Relaxed structures from a DFT study of Cl on N's site in Si2ON2 (Cmc21)

They can include metastable forms and reference structures, such as a clean host or a free molecule. Learned potentials proposed many of the starting structures, and made any amorphous part.

A periodic cell (ClN31O16Si32), relaxed in r2SCAN with forces of up to 0.24 eV/Å left:
80
Lattice="8.8846 -5.5009 0 -8.8846 -5.5009 0 0 -5.5009 -9.712" pbc="T T T"
Si -2.859 -12.983 -9.689
Si -1.607 -10.212 -9.683
Si -2.844 -7.451 -9.701
Si 2.857 -7.374 -9.684
O -4.432 -12.639 -9.457
O 4.491 -12.496 -9.491
O -0.044 -9.824 -9.437
N 2.593 -14.365 -9.082
N 1.954 -11.621 -8.983
N -2.451 -14.491 -8.936
N -1.938 -11.734 -8.935
N -2.597 -8.994 -8.938
N 2.455 -8.879 -8.948
N -1.872 -6.243 -8.938
N -6.879 -11.581 -8.827
Si -6.09 -8.84 -7.401
Si -1.579 -11.839 -7.263
Si 1.592 -11.69 -7.303
Si -2.997 -9.138 -7.262
Si 6.053 -9.141 -7.269
Si 2.903 -9.029 -7.292
Si -1.566 -6.409 -7.253
Cl 0.592 -14.65 -7.153
O 4.466 -9.403 -7.079
Si 1.607 -6.282 -7.102
O 0.018 -11.928 -6.996
O -4.621 -9.435 -7.004
O 0.018 -6.698 -6.967
N 2.635 -12.862 -6.577
N -2.399 -13.15 -6.509
N -2.09 -10.377 -6.497
N 1.961 -10.222 -6.522
N -2.553 -7.635 -6.517
N 2.603 -7.542 -6.489
N -1.982 -4.915 -6.487
Si -1.597 -10.209 -4.851
Si 1.56 -10.147 -4.858
Si -6.025 -7.404 -4.871
Si 1.61 -4.839 -4.947
Si -2.9 -7.483 -4.828
Si 2.963 -7.466 -4.814
Si 6.109 -7.5 -4.839
Si -1.553 -4.785 -4.826
O -0.025 -9.829 -4.66
O 4.541 -7.202 -4.575
O 0.034 -4.604 -4.562
O -4.459 -7.14 -4.541
N -6.447 -8.952 -4.197
N -1.89 -11.734 -4.095
N 1.922 -11.674 -4.118
N -2.533 -8.994 -4.083
N 2.512 -8.953 -4.078
N 6.489 -8.995 -4.072
N -1.974 -6.265 -4.064
N 2.085 -6.221 -4.047
Si 2.805 -3.569 -2.481
Si -2.924 -9.133 -2.418
Si 2.919 -9.072 -2.417
Si -1.567 -6.406 -2.402
Si 7.318 -6.361 -2.416
Si -7.299 -6.302 -2.435
Si 1.581 -6.327 -2.427
Si -2.812 -3.63 -2.413
O 0.015 -12.09 -2.154
O -4.511 -9.404 -2.225
O 4.491 -9.395 -2.201
O 0.018 -6.716 -2.208
N -2.054 -10.398 -1.656
N 2.04 -10.335 -1.669
N -6.412 -7.558 -1.667
N 2.55 -7.538 -1.696
N 1.88 -4.788 -1.689
N -2.49 -7.645 -1.645
N 6.46 -7.638 -1.646
N -1.944 -4.896 -1.644
Si 2.923 -7.325 -0.053
O 0.019 -9.871 -0.008
Si 7.326 -4.727 -0.021
Si -7.268 -4.643 -0.02
Si 1.533 -4.612 -0.014
